Computed values

At the BEEF-vdW level, ceria (CeO2) shows a shear modulus (isotropic average) of 63.0 GPa, an E (polycrystalline average) of 167 GPa, a polycrystalline Poisson's ratio ν of 0.326, a second-order elastic constant C11 of 309 GPa, a second-order elastic constant C12 of 86.2 GPa and a second-order elastic constant C13 of 86.2 GPa. As measured, it has a shear modulus of 82.7 GPa (cubic fluorite, ceramic, ultrasonic shear sound speed and XRD density), a Young's modulus of 200 GPa (ceramic, 297 K), a Poisson's ratio of 0.311 (cubic), a C11 of 403 GPa (Brillouin scattering) and a C12 of 105 GPa (fluorite, single crystal, 298 K).